DFT results

L21 Ru<sub>2</sub>MnSb; DFT-PBEsol; elastic tensor component C<sub>12</sub> 177.3 GPa; elastic tensor component C<sub>44</sub> 126.2 GPa; largest local spin magnetic moment μ<sub>spin</sub> 3.494 Bohr magnetons; Poisson's ratio ν<sub>H</sub> in the Hill approximation 0.304; longitudinal wave velocity of the polycrystalline aggregate 5.814 km s⁻¹; shear sound speed (polycrystalline) 3.085 km s⁻¹ [measured: ordered moment 4.4 μB (for Mn, neutron diffraction)]
SnPSe [Pnna], -3% biaxial strain in the (001) plane; hybrid DFT (HSE06); calculated smallest direct gap 2.375 eV
ordered Ta<sub>0.25</sub>Nb<sub>0.75</sub>C [P2<sub>1</sub>/m], P = 3 GPa; MACE-MPA-0 (machine-learned potential); mean atomic volume 11 A^3/atom
C<sub>3</sub>H<sub>20</sub>N<sub>4</sub>O<sub>10</sub> [Fmm2], P = 2 GPa; vdW-DF3-opt2; effective mass of electrons 0.67 mₑ